* cubic zinc silicide (Zn2Si) (space group Fm-3m, cubic): PET-OMat-S (machine-learned potential) ν_H 0.394, aggregate compressional wave velocity V_P 4.197 km/s, polycrystalline transverse sound velocity 1.756 km/s, θ_D from elastic constants 229.1 K
* cubic Laves phase lanthanum dialuminide: DFT-PBEsol ν_H 0.224, aggregate compressional wave velocity V_P 5.284 km/s, polycrystalline transverse sound velocity 3.153 km/s, θ_D from elastic constants 371.8 K; vs experiment: Debye temperature 352 K (calorimetric, low-temperature heat capacity)
* rock-salt ZrC (space group Fm-3m): DFT-r2SCAN ν_H 0.200, aggregate compressional wave velocity V_P 8.395 km/s, polycrystalline transverse sound velocity 5.142 km/s, θ_D from elastic constants 717.2 K; vs experiment: Poisson's ratio 0.2 (face-centred cubic), longitudinal speed of sound 8.24 km/s (298 K), Debye temperature 617 K (NaCl type, 298 K, diffraction, X-ray Debye-Waller factors)
* cubic Cr3Cu intermetallic (space group Pm-3n, cubic): SevenNet-0 (machine-learned potential) ν_H 0.377, aggregate compressional wave velocity V_P 6.287 km/s, polycrystalline transverse sound velocity 2.790 km/s, θ_D from elastic constants 415.7 K
* tetragonal MoFePt2 intermetallic (space group P4/mmm, tetragonal): DFT (LDA) ν_H 0.276, aggregate compressional wave velocity V_P 5.400 km/s, polycrystalline transverse sound velocity 3.005 km/s, θ_D from elastic constants 415.1 K
* cubic niobium cobalt silicide (NbCoSi) (space group F-43m, cubic): DFT-r2SCAN ν_H 0.262, aggregate compressional wave velocity V_P 7.318 km/s, polycrystalline transverse sound velocity 4.155 km/s, θ_D from elastic constants 562.8 K
* rock-salt InAs (space group Fm-3m): DFT-r2SCAN ν_H 0.302, aggregate compressional wave velocity V_P 4.111 km/s, polycrystalline transverse sound velocity 2.191 km/s, θ_D from elastic constants 256.3 K; vs experiment: InAs (F-43m): Poisson's ratio 0.3, longitudinal speed of sound 4.35 km/s, transverse speed of sound 2.35 km/s; InAs (zinc blende, F-43m): Debye temperature 247 K
* ZrCd6 (space group Fm-3m): PET-MAD-S 1.6 (machine-learned potential) ν_H 0.361, aggregate compressional wave velocity V_P 3.074 km/s, polycrystalline transverse sound velocity 1.433 km/s, θ_D from elastic constants 166.5 K
* CaCuBi (space group F-43m): DFT-PBEsol ν_H 0.242, aggregate compressional wave velocity V_P 3.708 km/s, polycrystalline transverse sound velocity 2.164 km/s, θ_D from elastic constants 248.7 K
* orthorhombic ZrTiMn2Co2 intermetallic (space group Imm2, orthorhombic), 1 + 1 superlattice: DFT-PBEsol ν_H 0.326, aggregate compressional wave velocity V_P 6.203 km/s, polycrystalline transverse sound velocity 3.155 km/s, θ_D from elastic constants 450.2 K
* cubic inverse perovskite Sr3SiO: MACE-MPA-0 (machine-learned potential) ν_H 0.188, aggregate compressional wave velocity V_P 4.830 km/s, polycrystalline transverse sound velocity 2.995 km/s, θ_D from elastic constants 333.1 K